DFT results

- monoclinic ordered Al0.5In0.5P0.5Sb0.5 (Cm): PET-MAD-S 1.6 (machine-learned potential) average volume per atom 27.2 Å³ per atom
- cubic Mn (Fm-3m): PBE (remark: doubtful) average volume per atom 10.7 Å³ per atom; vs experiment: Mn (I-43m): volume 12.20 Å³/atom (diffraction)